Task: estimate the optB88-vdW result for ordered PtSe0.25S0.75 (I-42m).
Answer: V/N 20 Å³/atom

Task: estimate the MACE-MPA-0 (machine-learned potential) result for Pd6CuAu2Zn3 (Cmmm).
Answer: V/N 15 Å³/atom

Task: estimate the GGA-PBEsol result for C5Ge3Si2 (R3m).
Answer: V/N 11 Å³/atom

Q: What does SevenNet-l3i5 (machine-learned potential) give for NbRh (P4/mmm) (-0.8% biaxial strain in the (100) plane)?
A: The V/N is 16 Å³/atom.
Experimentally, unstrained NbRh (P4/mmm) has a volume of 15.38 Å³/atom (diffraction).

Task: estimate the r²SCAN result for tungsten dioxide (Fm-3m) (at 15 GPa).
Answer: V/N 10 Å³/atom
Measurements on WO2 (P21/c) at ambient pressure find a volume of 11.09 Å³/atom (diffraction).

Task: estimate the LDA result for Tl4H2SeSBr2 (Pm).
Answer: V/N 25 Å³/atom

Task: estimate the HSEsol result for TiTa2CN2 (P-3m1).
Answer: V/N 10 Å³/atom

Q: What does LDA give for TiFeNiAl (F-43m) (+4.5% biaxial strain parallel to (001))?
A: The V/N is 12 Å³/atom.

Q: What does HISS give for LiSrZnF6 (P312) (+1.5% biaxial strain in the (0001) plane)?
A: The V/N is 14 Å³/atom.

Q: What does GGA-PBEsol give for Pb3Sn3SeS5 (Cm) (+0.75% biaxial strain parallel to (100))?
A: The V/N is 26 Å³/atom.

Task: estimate the HSE12s result for Ba4Mg4CuAg3 (I4mm).
Answer: V/N 33 Å³/atom

Q: What does GGA-PBEsol give for Cs2Ga2As2O (C2/m)?
A: The V/N is 26 Å³/atom.

Task: estimate the TPSSh result for GaAl5SbAs5 (P3m1) (-1.5% biaxial strain parallel to (0001)).
Answer: V/N 23 Å³/atom

Q: What does GGA-PBEsol give for W2CuCS2 (P3m1)?
A: The V/N is 14 Å³/atom.

Task: estimate the GGA-PBEsol result for Hf2MoC3 (P-3m1).
Answer: V/N 11 Å³/atom

Q: What does r2SCAN+D3(BJ) give for ZnGeSe3 (R-3)?
A: The V/N is 22 Å³/atom.

Q: What does MACE-MPA-0+D3(BJ) (machine-learned potential) give for As2OSe2 (C2/m)?
A: The V/N is 22 Å³/atom.

Q: What does HSE06 give for LaZnGa2 (P4/mmm)?
A: The V/N is 22 Å³/atom.

Task: estimate the r²SCAN result for Cd2Hg4TeS3Se2 (P1).
Answer: V/N 28 Å³/atom

Q: What does PET-OMAD-S (machine-learned potential) give for LiZnN (F-43m)?
A: The V/N is 10 Å³/atom.
Experiment gives LiZnN (F-43m) a volume of 9.67 Å³/atom (diffraction).

Q: What does PET-OMat-S (machine-learned potential) give for AuIn3As2Te2 (P-4m2) (at 6 GPa)?
A: The V/N is 29 Å³/atom.

Task: estimate the r2SCAN+rVV10 result for ScGe2SbS5 (Cm).
Answer: V/N 23 Å³/atom

Q: What does SevenNet-l3i5 (machine-learned potential) give for zinc selenide (P63/mmc)?
A: The V/N is 19 Å³/atom.
Experiment gives ZnSe (F-43m) a volume of 22.55 Å³/atom (diffraction).

Q: What does GFN1-xTB (tight binding) give for Sn8PbSi (I-4)?
A: The V/N is 33 Å³/atom.

Task: estimate the r2SCAN+SOC result for Ir3CuAl4 (P4/mmm).
Answer: V/N 13 Å³/atom

Task: estimate the MS-B86bl result for θ-tantalum nitride (P-6m2) (-1.5% biaxial strain parallel to (10-10)).
Answer: V/N 11 Å³/atom
Experimentally, unstrained TaN (P-6m2) has a volume of 10.78 Å³/atom (diffraction).

Task: estimate the r²SCAN result for NaLi3Zr2Se6 (C2).
Answer: V/N 22 Å³/atom

Q: What does PET-OMat-S+D3(BJ) (machine-learned potential) give for CuAgB2S4 (I-4) (-1.2% biaxial strain parallel to (100))?
A: The V/N is 15 Å³/atom.

Q: What does optB86b-vdW give for Y3SbTe2 (P-3m1)?
A: The V/N is 29 Å³/atom.

Task: estimate the HSE06+D3(BJ) result for La4TeSe3S2 (Pm).
Answer: V/N 31 Å³/atom

Task: estimate the r²SCAN result for Be4IrGa (F-43m).
Answer: V/N 10 Å³/atom

Task: estimate the r2SCAN+rVV10 result for Pb3Sn2S2Se3 (R3m).
Answer: V/N 27 Å³/atom